Q: What does r2SCAN+rVV10 give for LuBiCl6 [Amm2]?
A: The E_form is -1.9 eV per atom.

Task: estimate the PBEsol result for Tl3Mg5Tm [Amm2, orthorhombic].
Answer: f-electron excitation energy to the unoccupied bands in the Hubbard-I approximation 5.2 eV

Task: estimate the r2SCAN result for Fe3Sb [Pm-3m, cubic].
Answer: crystallographic density Dx 8.40 g/cc, cohesive energy (E_coh) 4.04 eV per atom and DOS(EF) 0.48 per eV per atom

Task: estimate the r2SCAN+U result for Mo2HF7 [I41md, tetragonal].
Answer: magnetization M 0.0 μB/atom

Q: What does r2SCAN+rVV10 give for CrNaF3 perovskite?
A: The theoretical direct band gap is 1.62 eV.

Task: estimate the r2SCAN fit to orders, mean field result for MgCr2Te4 [Fd-3m].
Answer: mean-field estimate of the Curie point from Jij fitted to spin-configuration energies 339 K

Q: What does r2SCAN+U give for Cs3VO4 (cesium orthovanadate) [Fmm2, orthorhombic] (spin-restricted)?
A: The theoretical direct band gap is 4.18 eV.

Task: estimate the r2SCAN result for orthorhombic rubidium perchlorate.
Answer: volume per atom 17 A^3/atom
In the lab, it shows a volume of 16.82 Å³/atom (diffraction).

Task: estimate the PBE result for YbKCl3 [Pnma, orthorhombic].
Answer: E_form -2.2 eV per atom

Task: estimate the HSE06 result for Cd2SrP2 [P-3m1, trigonal].
Answer: theoretical VBM–CBM gap 1.5 eV
As measured, it has a band gap of 1.29 eV (a direct gap, at 298 K, by photoluminescence, on a powder).

Task: estimate the r2SCAN result for RbBrO3 (rubidium bromate) [R3m, rhombohedral].
Answer: volume per atom 18 A^3/atom

Q: What does r2SCAN give for K2CuAgC4 [P42/mnm]?
A: The E_form is 0.3 eV per atom.

Q: What does r2SCAN+rVV10 give for MnO(OH)2 (manganese(IV) oxyhydroxide) [P1, triclinic]?
A: The crystallographic density Dx is 3.57 g/cc, the energy above the lowest-energy combination of other phases is 35 meV per atom and the cohesive energy (E_coh) is 4.32 eV per atom.
As measured, MnO(OH)2 (amorphous) has a density of 2.58 g/cm³.

Q: What does HSE06 give for Ga5Dy7Ba18O36 [P321, trigonal]?
A: The E_form is -2.8 eV per atom.

Task: estimate the r2SCAN result for CaFeGeO5 [C2/c].
Answer: volume per atom 12 A^3/atom

Q: What does PBE give for Li7N2F [C2/c]?
A: The crystallographic density Dx is 1.44 g/cc, the energy above the lowest-energy combination of other phases is 86 meV per atom and the cohesive energy (E_coh) is 3.10 eV per atom.

Task: estimate the PBE result for NbTaC2 [R-3m, rhombohedral].
Answer: crystallographic density Dx 11.00 g/cc, energy above the lowest-energy combination of other phases 7 meV per atom, cohesive energy (E_coh) 8.29 eV per atom and DOS(EF) 0.35 per eV per atom

Task: estimate the r2SCAN+rVV10 result for TaAg2KS4 [Ama2, orthorhombic].
Answer: E_form -0.8 eV per atom

Task: estimate the r2SCAN+rVV10 result for AlSeCl [Pnnm, orthorhombic].
Answer: E_form -1.4 eV per atom

Task: estimate the r2SCAN+rVV10 result for K2B2O3S [P1, triclinic].
Answer: volume per atom 18 A^3/atom

Task: estimate the r2SCAN+U+rVV10 result for MnRe2O8 (manganese(II) perrhenate) [C2/m, monoclinic].
Answer: volume per atom 15 A^3/atom

Task: estimate the PBE result for EuLi2GeS4 [I-42m, tetragonal].
Answer: theoretical VBM–CBM gap 0.2 eV
Experimentally, EuLi2GeS4 (I-42m) has a band gap of 2.54 eV (tetragonal).

Task: estimate the G0W0 from r2SCAN result for cubic perovskite RbMgF3 [Pm-3m] (start: r²SCAN).
Answer: minimum direct band gap Eg (G0W0 on r2SCAN) 12.38 eV and lowest direct bandgap relative to the fundamental bandgap (one-shot GW from r2SCAN) 0.15 eV

Q: What does PBE give for LaSb2 (lanthanum diantimonide) [Cmce, orthorhombic]?
A: The theoretical VBM–CBM gap is 0.0 eV.
Experiment gives LaSb2 (Cmce) a band gap of 0 eV (a metal, no gap).

Task: estimate the PBEsol result for Sn8AuPd [C222, orthorhombic] (compare: mixture).
Answer: PBEsol equilibrium volume 24.19 A^3/atom and E_f (PBEsol) -0.194 eV per atom

Task: estimate the PBE result for CuY2KSe4 [Cmcm, orthorhombic].
Answer: crystallographic density Dx 4.75 g/cc, energy above the lowest-energy combination of other phases -10 meV per atom and cohesive energy (E_coh) 4.44 eV per atom

Q: What does r2SCAN+rVV10 give for TlSbP2Se6 [P21, monoclinic]?
A: The reaction energy for release of solid selenium is 0.24 eV per Se atom and the relative mass loss Δm/m0 for the first Se removal step is 27.5 %.

Task: estimate the PBE result for Ni2NbTaB2 [Pmn21, orthorhombic].
Answer: E_form -0.6 eV per atom

Q: What does r2SCAN give for Fe2CuNaS4 [I-4, tetragonal]?
A: The theoretical direct band gap is 0.75 eV.

Task: estimate the r2SCAN+rVV10 result for Ca2PH [R-3m, rhombohedral].
Answer: energy above the lowest-energy combination of other phases 162 meV per atom

Task: estimate the r2SCAN result for Be4Ni2Co3P [Cmmm, orthorhombic].
Answer: volume per atom 9 A^3/atom

Task: estimate the HSE06 result for SnOs5Hf4 [R-3m, rhombohedral].
Answer: theoretical VBM–CBM gap 0.8 eV